Calculated properties

- In2SeS in P-6m2, (0001) biaxial strain, ε = -2%: PBE0@PBE calculated smallest valence-to-conduction band gap at the same k-point 2.342 eV
- InAl4BN6 in P3m1: PBEsol calculated smallest valence-to-conduction band gap at the same k-point 1.459 eV
- CaCdAsBr in Pmm2: revPBE+D3(BJ) calculated smallest valence-to-conduction band gap at the same k-point 1.571 eV
- B6P in R-3m, (10-10)-plane biaxial strain: +2%, cell clamped out of plane: revPBE+D3(BJ) calculated smallest valence-to-conduction band gap at the same k-point 2.546 eV
- AlSb: PBE0 calculated smallest valence-to-conduction band gap at the same k-point 2.837 eV [observed: smallest direct gap = 2.39 eV (extrapolated to 0 K)]
- In3GaSe4 in P3m1, -1.2% uniaxial strain parallel to [1-100]: PBE+D3(BJ) calculated smallest valence-to-conduction band gap at the same k-point 0.408 eV
- HfSiO4 in I-4m2, lattice fixed to that of HfTiO4: GW (G₀W₀@PBE) calculated smallest valence-to-conduction band gap at the same k-point 5.378 eV
- RbNbO3 in Pm-3m: vdW-DF-C09 calculated smallest valence-to-conduction band gap at the same k-point 1.888 eV
- Sn3Ge3N8 in P-6, +1% biaxial strain in the (0001) plane: r2SCAN calculated smallest valence-to-conduction band gap at the same k-point 0.820 eV
- Ga3Al3NAs5 in Pmm2, +1.6% biaxial strain in the (001) plane: HSE06@PBE calculated smallest valence-to-conduction band gap at the same k-point 1.278 eV
- pyrite-type SnO2 in Pa-3: GW (G₀W₀@PBE) calculated smallest valence-to-conduction band gap at the same k-point 1.237 eV [observed: SnO2 (P42/mnm): band gap = 3.7 eV (n-type)]
- AgO4I in I-42m, +2% biaxial strain in the (001) plane: GW (G₀W₀@LDA) calculated smallest valence-to-conduction band gap at the same k-point 2.423 eV